Sc$_4$ZrO (scandium zirconium oxide) in R-3m
functional: r2SCAN meta-GGA
site magnetic moment (max.): 0.24 μB
saturation magnetization: 0.00 T
abs(P(E$_F$)): 0.00 %
energy of the lowest non-ferromagnetic order relative to the ferromagnetic state: -10 meV per magnetic atom

orthorhombic SmFe₂Al in Pmma
functional: r2SCAN meta-GGA
remark: 4f moments left out; the magnetic order is undecided
site magnetic moment (max.): 2.51 μB
saturation magnetization: 0.68 T
abs(P(E$_F$)): 3 %
energy of the lowest non-ferromagnetic order relative to the ferromagnetic state: 3 meV per magnetic atom

La$_7$LuCu$_{16}$O$_{32}$ (lanthanum lutetium copper oxide) in C2
functional: HSE06 hybrid DFT
remark: the magnetic order is undecided
site magnetic moment (max.): 0.71 μB
saturation magnetization: 0.00 T
energy of the lowest non-ferromagnetic order relative to the ferromagnetic state: -1 meV per magnetic atom

NaV$_3$O$_7$ (sodium vanadium oxide) in C2
functional: r2SCAN+U
site magnetic moment (max.): 1.45 μB
saturation magnetization: 0.17 T
energy of the lowest non-ferromagnetic order relative to the ferromagnetic state: 4 meV per magnetic atom

eta-carbide-type Zr$_3$Zn$_3$O
functional: r2SCAN meta-GGA
site magnetic moment (max.): 0.04 μB
saturation magnetization: 0.03 T
abs(P(E$_F$)): 9 %

Ba$_7$Ru$_4$O$_{15}$Br$_2$ in R-3m
functional: r2SCAN meta-GGA
remark: the magnetic order is undecided
site magnetic moment (max.): 1.40 μB
saturation magnetization: 0.05 T
abs(P(E$_F$)): 100 %
energy of the lowest non-ferromagnetic order relative to the ferromagnetic state: -16 meV per magnetic atom

intermetallic Y$_{12}$Ni$_6$Sn in Im-3
functional: r2SCAN meta-GGA
remark: the magnetic order is undecided
site magnetic moment (max.): 0.08 μB
saturation magnetization: 0.04 T
abs(P(E$_F$)): 13 %

Cu$_8$Sn$_3$MoSe$_4$S$_8$ in Cm
functional: r2SCANh
site magnetic moment (max.): 1.15 μB
saturation magnetization: 0.00 T

La$_4$AgO$_7$ (lanthanum silver oxide) in P-1
functional: HSE06 hybrid DFT
remark: the magnetic order is undecided
site magnetic moment (max.): 0.36 μB
saturation magnetization: 0.00 T

Ag$_2$Br$_3$ (silver bromide) in R-3c
functional: r2SCAN meta-GGA
remark: the magnetic order is undecided
site magnetic moment (max.): 0.16 μB
saturation magnetization: 0.07 T
abs(P(E$_F$)): 25 %
energy of the lowest non-ferromagnetic order relative to the ferromagnetic state: 3 meV per magnetic atom

Sr4BiV6WO22 in P1
functional: r2SCAN meta-GGA
remark: the magnetic order is undecided
site magnetic moment (max.): 0.67 μB
saturation magnetization: 0.07 T
energy of the lowest non-ferromagnetic order relative to the ferromagnetic state: 0.0 meV per magnetic atom

Sc3Tl in Pm-3m
functional: r2SCAN meta-GGA
site magnetic moment (max.): 0.50 μB
saturation magnetization: 0.24 T
abs(P(E$_F$)): 80 %
energy of the lowest non-ferromagnetic order relative to the ferromagnetic state: 18 meV per magnetic atom

K$_2$CuP$_4$O$_{12}$ in P2$_1$/c
functional: r2SCAN meta-GGA
remark: the magnetic order is undecided
site magnetic moment (max.): 0.70 μB
saturation magnetization: 0.04 T
energy of the lowest non-ferromagnetic order relative to the ferromagnetic state: 0.0 meV per magnetic atom

Ba$_3$Ti$_3$O$_8$ (barium titanium oxide) in Cmcm
functional: r2SCAN+rVV10
site magnetic moment (max.): 0.44 μB
saturation magnetization: 0.11 T
abs(P(E$_F$)): 75 %

Y$_2$CrSbO$_7$ in Imma
functional: r2SCAN meta-GGA
remark: the magnetic order is undecided
site magnetic moment (max.): 2.46 μB
saturation magnetization: 0.26 T
energy of the lowest non-ferromagnetic order relative to the ferromagnetic state: 0.0 meV per magnetic atom
observed: Y2CrSbO7 (pyrochlore, Cr/Sb disordered, Fd-3m): saturation moment per atom 0.2355 μB (powder, in a saturating field, SQUID magnetometry)

intermetallic Li$_4$EuIn in F-43m
functional: r2SCAN meta-GGA
site magnetic moment (max.): 6.98 μB
saturation magnetization: 0.00 T
abs(P(E$_F$)): 0.00 %
energy of the lowest non-ferromagnetic order relative to the ferromagnetic state: -49 meV per magnetic atom

NaZrNi in Cmcm
functional: r2SCAN meta-GGA
site magnetic moment (max.): 0.06 μB
saturation magnetization: 0.00 T
abs(P(E$_F$)): 0.00 %
energy of the lowest non-ferromagnetic order relative to the ferromagnetic state: -7 meV per magnetic atom

NaBi$_2$FeO$_6$ (sodium bismuth iron oxide) in R3
functional: r2SCAN+U
site magnetic moment (max.): 3.97 μB
saturation magnetization: 0.00 T
energy of the lowest non-ferromagnetic order relative to the ferromagnetic state: -3 meV per magnetic atom

CsUF$_6$ (cesium hexafluorouranate(V)) in R-3
functional: r2SCAN+rVV10
remark: the magnetic order is undecided
site magnetic moment (max.): 0.87 μB
saturation magnetization: 0.08 T
energy of the lowest non-ferromagnetic order relative to the ferromagnetic state: 0.0 meV per magnetic atom

LuGa$_8$V$_7$O$_{24}$ (lutetium gallium vanadium oxide) in P-3m1
functional: r2SCAN+U
remark: the magnetic order is undecided
site magnetic moment (max.): 1.62 μB
saturation magnetization: 0.39 T
energy of the lowest non-ferromagnetic order relative to the ferromagnetic state: 0.0 meV per magnetic atom

intermetallic CrCoPt$_2$ in P4/mmm
functional: r2SCAN meta-GGA
site magnetic moment (max.): 3.17 μB
saturation magnetization: 0.25 T
abs(P(E$_F$)): 78 %
energy of the lowest non-ferromagnetic order relative to the ferromagnetic state: -141 meV per magnetic atom

AgMg$_{15}$S$_{16}$ (silver magnesium sulfide) in I4/mmm
functional: r2SCANh
site magnetic moment (max.): 0.26 μB
saturation magnetization: 0.00 T

CoSn$_2$ (cobalt distannide) in I4/mcm
functional: r2SCAN meta-GGA
site magnetic moment (max.): 0.61 μB
saturation magnetization: 0.00 T
abs(P(E$_F$)): 0.00 %
energy of the lowest non-ferromagnetic order relative to the ferromagnetic state: -20 meV per magnetic atom

Ba$_7$RhTa$_{16}$O$_{48}$ (barium rhodium tantalum oxide) in P-31m
functional: DFT (PBEsol)
remark: the magnetic order is undecided
site magnetic moment (max.): 2.21 μB
saturation magnetization: 0.03 T
energy of the lowest non-ferromagnetic order relative to the ferromagnetic state: 0.0 meV per magnetic atom